DFT results

MACE-MPA-0 (machine-learned potential) run on Pb2SeTe (P-3m1) (remark: without LO-TO splitting) finished: highest-frequency Γ mode without LO–TO splitting = 126 cm-1
GGA-PBEsol run on Ca2O2Cl3 (C2/m) finished: cell volume per atom = 21.7 Å^3/atom
PET-OMat-S (machine-learned potential) run on GaIn5Ba4Si2 (Imm2) finished: heat of formation = -0.37 eV per atom
HSE run on CaSrF4 (I41/amd) finished: heat of formation = -4.07 eV per atom
HSE run on AlNa3P2 (Ibam) finished: cell volume per atom = 22.4 Å^3/atom [experiment: volume 22.63 Å³/atom (diffraction)]
PET-MAD-S 1.6 (machine-learned potential) run on AgY2F8 (C2/m) finished: heat of formation = -3.55 eV per atom
PET-OMAD-S (machine-learned potential) run on GaAl3As4 (I-42m) (remark: without LO-TO splitting) finished: highest-frequency Γ mode without LO–TO splitting = 362 cm-1
GGA-PBEsol run on CuHg2GaS4 (I-4) (remark: without LO-TO splitting) finished: highest-frequency Γ mode without LO–TO splitting = 336 cm-1
TM run on SrNbO3 (Imma) finished: density of states within about 0.4 eV of the Fermi energy = 0.264 states/eV per atom
HSE run on ZnAg2SiS4 (Pc), -1% uniaxial deformation along [001] finished: theoretical Eg^dir = 3.057 eV, E_strained − E_unstrained = 0.381 meV atom⁻¹, σ (uniaxial, tension positive) = -0.566 GPa [experiment: unstrained ZnAg2SiS4 (monoclinic, Pc): band gap 3.28 eV (direct)]
HSE run on RuP4 (C2221) (remark: without LO-TO splitting) finished: highest-frequency Γ mode without LO–TO splitting = 546 cm-1
MACE-MPA-0 (machine-learned potential) run on ZnAu3Y2 (R-3m) finished: B0 = 78 GPa